Computed values

r2SCAN+rVV10 predicts that LaY3P4 [R-3m] has an average volume per atom of 24 Å3/atom.
r2SCAN+rVV10 predicts that Ba3GeSe [Cmcm] has an average volume per atom of 40 Å3/atom.
DFT-PBE predicts that CsBaNbSe4 [P2_1/m] has an average volume per atom of 38 Å3/atom.
DFT-PBE predicts that LuScO3 [R-3] has an average volume per atom of 13 Å3/atom.
DFT-r2SCAN predicts that Gd4N3H2F [R3m] has an average volume per atom of 14 Å3/atom.
DFT-r2SCAN predicts that TiFeBeSi [F-43m] has an average volume per atom of 11 Å3/atom.
r2SCAN+rVV10 predicts that Pb(OH)Cl [Pnma] has an average volume per atom of 17 Å3/atom. Experimentally, it has a volume of 17.33 Å³/atom (diffraction).
DFT-r2SCAN gives Ti2TaC2 [Cm] an average volume per atom of 12 Å3/atom.
DFT-r2SCAN predicts that SrNb2V2O11 [Cm] has an average volume per atom of 15 Å3/atom.
r2SCAN+D4 predicts that Ag2BiTeI3 [Pm] has an average volume per atom of 35 Å3/atom.
DFT-PBE predicts that SmNi3Zn2 [P6/mmm] has an average volume per atom of 15 Å3/atom.
DFT-r2SCAN predicts that GaVO4 [Pnc2] (no spin) has an average volume per atom of 10 Å3/atom.
r2SCAN+rVV10 predicts that CsNO3 [R3m] has an average volume per atom of 18 Å3/atom. Experimentally, CsNO3 (P31) has a volume of 17.70 Å³/atom (diffraction).
DFT-r2SCAN predicts that CeIr3B2 [P6/mmm] has an average volume per atom of 14 Å3/atom. Measurements on it find a volume of 13.48 Å³/atom (diffraction).
DFT-PBE gives MgZrF6 [Fm-3m] an average volume per atom of 16 Å3/atom.
DFT-r2SCAN predicts that Sc4Fe2PdHg [R-3m] has an average volume per atom of 18 Å3/atom.
DFT-r2SCAN predicts that Nb2Mo2O11 [C2] has an average volume per atom of 14 Å3/atom.
DFT-r2SCAN gives V3O5 [Cmcm] an average volume per atom of 11 Å3/atom. Experiment gives V3O5 (C2/c) a volume of 10.17 Å³/atom (diffraction).
DFT-PBE gives ordered Mg0.5Zn0.5Te [I-42d] an average volume per atom of 32 Å3/atom.
r2SCAN+rVV10 predicts that LiAlSe2 [Pna2_1] has an average volume per atom of 23 Å3/atom.
DFT-r2SCAN gives Pm4Bi2O9 [C2/m] an average volume per atom of 16 Å3/atom.
DFT-r2SCAN predicts that ordered Fe2Ga0.75Al0.25 [Imm2] has an average volume per atom of 12 Å3/atom.
DFT-r2SCAN predicts that Pd2RhTe2 [Cmcm] (ISPIN = 1) has an average volume per atom of 19 Å3/atom.
DFT-PBE predicts that ZnSe has an average volume per atom of 24 Å3/atom. Measurements on ZnSe (F-43m) find a volume of 22.55 Å³/atom (diffraction).
optB86b-vdW gives ZnThSnBr8 [I-4] an average volume per atom of 31 Å3/atom.
DFT-r2SCAN gives V2TcO6 [C2/m] an average volume per atom of 10 Å3/atom.
DFT-r2SCAN gives Y6Pt13Al4 [Im-3m] an average volume per atom of 19 Å3/atom. Experimentally, it has a volume of 18.30 Å³/atom (293 K, diffraction).
DFT-r2SCAN predicts that YbCuP [P63/mmc] has an average volume per atom of 18 Å3/atom.
r2SCAN+U predicts that Cr3Ge5O16 [Imm2] has an average volume per atom of 9 Å3/atom.
DFT-HSE06 predicts that Ba2ZnN2 [I4/mmm] has an average volume per atom of 22 Å3/atom. Experimentally, it has a volume of 22.51 Å³/atom (diffraction).
DFT-r2SCAN predicts that LiBeBN2 [I-4m2] has an average volume per atom of 9 Å3/atom.
DFT-r2SCAN predicts that CoRhGe [Pnma] (ISPIN = 1) has an average volume per atom of 13 Å3/atom.